First-principles data

According to PBEsol, monoclinic CoGe in #12 has a lattice constant a of 11.53 Å, a lattice constant b of 3.712 Å, a lattice constant c of 4.863 Å, a density of 8.517 g/cm³, a mean distance to the nearest neighbour of 2.365 Å and a β of the conventional cell of 99.67 °. Experimentally, CoGe (C2/m) has a = 11.65, b = 3.807, c = 4.945 Å (on the paper's own axes) and a density of 8.24 g/cm³ (Ni3Sn4 type, pycnometric).

According to HSE06, PbPo in F-43m has a calculated band gap of 0.56 eV.

At the TASK level, orthorhombic BaGaBO₄ in #62 (using the PbGaBO₄ cell parameters) shows a hole mass (harmonic mean over directions) of 2.338 m_e.

At the DD-PBE0 level, tetragonal calcium gallium oxide Ca₃Ga₂O₆ in #139 shows a calculated band gap of 3.93 eV.